Calculated properties

formula & space group & case & functional & remark & calculated energy band gap [eV] & lab value \\
\hline
monoclinic BiCu4In3 & C2/m & - & r2SCAN+SOC & - & 0.00 & - \\
VAu2 & Cmcm & -3% uniaxial strain along [100] & HSE06 hybrid DFT & doubtful & 0.00 & - \\
InSbF6 & C2/m & +3% uniaxial strain along [100], other dimensions held & B3LYP & - & 4.50 & - \\
orthorhombic bismuth indate & Pna21 & - & HSE06 hybrid DFT & - & 4.17 & - \\
rhombohedral C8Si4TaTi3 & R3m & at 8 GPa & r2SCAN+SOC & - & 0.00 & - \\
trigonal Pt2Se3Te3Zr & P31m & - & r2SCAN+D3(BJ) & - & 0.55 & - \\
M'-LuTaO4 & P2/c & - & PBE0 & - & 6.44 & - \\
monoclinic H8N2S2Sn4 & C2/c & +2% biaxial strain in the (001) plane & HSE06 hybrid DFT & - & 2.62 & - \\
chalcopyrite ZnGeAs2 & I-42d & +3% biaxial strain in the (100) plane & PBEsol0 & - & 1.06 & unstrained ZnGeAs2 (I-42d): band gap = 1.15 eV \\
rhombohedral stannic selenide & R-3m & - & HSE06+D3(BJ) & - & 1.31 & SnSe2 (CdI2 type (C6), P-3m1): band gap = 1.0 eV (indirect) \\
InS & Pnnm & +3% uniaxial strain along [100] & HSE06 hybrid DFT & - & 2.72 & unstrained InS (orthorhombic, Pnnm): band gap = 2.11 eV (single crystal, 10 K, optical absorption) \\
tetragonal FeIr4La2Pb3 & P-4m2 & - & DFT (PBEsol) & - & 0.00 & - \\